Simulation summary

Within r²SCAN, orthorhombic PbSrSb2O4Cl2 (space group No. 38) (remark: without LO-TO splitting) is found to have a top optical phonon of 593 cm⁻¹.
Within r²SCAN, tetragonal ordered Ba0.5Sr0.5Te (space group No. 123) (at 1 GPa) (remark: without LO-TO splitting) is found to have a top optical phonon of 125 cm⁻¹.
monoclinic ordered Ge0.125Si0.875 (space group No. 8) (on the lattice of SnSi7) was studied in r²SCAN (remark: without LO-TO splitting), where its top optical phonon equals 478 cm⁻¹.
rhombohedral ordered Ga0.4Al0.6P (space group No. 160) (at 4 GPa) was studied in GGA-PBEsol (remark: without LO-TO splitting), where its top optical phonon equals 483 cm⁻¹.
tetragonal SnZn2GeAs4 (space group No. 82) was studied in PET-OMat-S (machine-learned potential) (remark: without LO-TO splitting), where its top optical phonon equals 244 cm⁻¹.
monoclinic barium copper nickel oxide (Ba2CuNiO4) (space group No. 12) (-3% biaxial strain in the (001) plane, other dimensions held) was studied in SevenNet-l3i5+D3(BJ) (machine-learned potential) (remark: without LO-TO splitting), where its top optical phonon equals 601 cm⁻¹.
Within PET-OMat-S (machine-learned potential), rhombohedral copper tin sulfide (Cu3Sn2S2) (space group No. 166) (remark: without LO-TO splitting) is found to have a top optical phonon of 316 cm⁻¹.
Within PET-OMat-S (machine-learned potential), orthorhombic hafnium molybdenum nitride (HfMoN2) (space group No. 59) (remark: without LO-TO splitting) is found to have a top optical phonon of 581 cm⁻¹.
Within GGA-PBEsol, tetragonal Y2NBi (space group No. 129) (remark: without LO-TO splitting) is found to have a top optical phonon of 504 cm⁻¹.
Within BEEF-vdW, γ-TiAl (space group P4/mmm) (-3% uniaxial strain along [001], other dimensions held) (remark: without LO-TO splitting) is found to have a top optical phonon of 334 cm⁻¹.
Within GGA-PBEsol, GaAlS3 (space group Cc) (remark: without LO-TO splitting) is found to have a top optical phonon of 492 cm⁻¹.
Within PET-OMAD-S (machine-learned potential), orthorhombic W-Mo-Ru-Cu compound WMoRu4Cu2 (space group No. 38) (remark: without LO-TO splitting) is found to have a top optical phonon of 248 cm⁻¹.
rhombohedral AlGa4P2As3 (space group No. 160) was studied in GGA-PBEsol (remark: without LO-TO splitting), where its top optical phonon equals 414 cm⁻¹.
monoclinic Al2CuSe3I (space group No. 8) was studied in r²SCAN (remark: without LO-TO splitting), where its top optical phonon equals 386 cm⁻¹.
Within GGA-PBEsol, hexagonal Cd3STe2 (space group No. 186) (remark: without LO-TO splitting) is found to have a top optical phonon of 278 cm⁻¹.
Within SevenNet-0 (machine-learned potential), PdCd (space group Pnma) (remark: without LO-TO splitting) is found to have a top optical phonon of 164 cm⁻¹.
Within rev-vdW-DF2, B2 RhAl (space group Pm-3m) (-1% biaxial strain in the (110) plane) (remark: without LO-TO splitting) is found to have a top optical phonon of 295 cm⁻¹.
Within r²SCAN, InGa3AsP3 (space group R3m) (remark: without LO-TO splitting) is found to have a top optical phonon of 374 cm⁻¹.
Within rigid-ion Morse (force field), rock salt CaO (space group No. 225) (+3% uniaxial strain along [110], other dimensions held) (remark: without LO-TO splitting) is found to have a top optical phonon of 395 cm⁻¹. Experimentally, unstrained CaO (Fm-3m) has a highest zone-centre phonon of 295 cm⁻¹ (infrared dielectric response).
Y6P3TeS2 (space group C2/m) was studied in r²SCAN (remark: without LO-TO splitting), where its top optical phonon equals 347 cm⁻¹.
monoclinic GaIn2AsPSb (space group No. 8) was studied in SOGGA (remark: without LO-TO splitting), where its top optical phonon equals 341 cm⁻¹.
orthorhombic Sc2AsSe (space group No. 59) was studied in LDA (remark: without LO-TO splitting), where its top optical phonon equals 282 cm⁻¹.
Within PET-OMAD-S (machine-learned potential), A15 V3Ge (space group No. 223) (-1.5% uniaxial strain along [001]) (remark: without LO-TO splitting) is found to have a top optical phonon of 280 cm⁻¹.
Within GGA-PBEsol, cubic Ca3PBr3 (space group No. 221) (-1% uniaxial strain along [001]) (remark: without LO-TO splitting) is found to have a top optical phonon of 242 cm⁻¹.
cubic Mg-Sc-Ir-Pt compound MgScIrPt (space group No. 216) was studied in PET-OMAD-S (machine-learned potential) (remark: without LO-TO splitting), where its top optical phonon equals 310 cm⁻¹.
tetragonal B5N2P2As (space group No. 119) (at 7.5 GPa) was studied in GFN1-xTB (tight binding) (remark: without LO-TO splitting), where its top optical phonon equals 939 cm⁻¹.
trigonal hafnium niobium gallium nitride (HfNb3Ga2N2) (space group No. 156) was studied in SevenNet-0 (machine-learned potential) (remark: without LO-TO splitting), where its top optical phonon equals 549 cm⁻¹.
trigonal ordered GaTe0.125Se0.875 (space group No. 156) (+1.5% uniaxial strain along [11-20]) was studied in PET-MAD-S 1.6+D3(BJ) (machine-learned potential) (remark: without LO-TO splitting), where its top optical phonon equals 306 cm⁻¹.
Within r²SCAN, tetragonal ordered AlP0.75As0.25 (space group No. 121) (-1.2% uniaxial strain along [001]) (remark: without LO-TO splitting) is found to have a top optical phonon of 437 cm⁻¹.
T′-CuLa2O4 (space group No. 139) was studied in GGA-PBEsol (remark: without LO-TO splitting), where its top optical phonon equals 484 cm⁻¹. In experiments on CuLa2O4 (Cmce), the highest zone-centre phonon is 684 cm⁻¹ (10 K, infrared reflectance with Kramers-Kronig analysis).
trigonal cesium lead iridium hydride (CsPbIrH6) (space group No. 156) was studied in LDA (remark: without LO-TO splitting), where its top optical phonon equals 2046 cm⁻¹.
Ag2AlBS4 (space group I-4) was studied in PET-OMat-S (machine-learned potential) (remark: without LO-TO splitting), where its top optical phonon equals 590 cm⁻¹.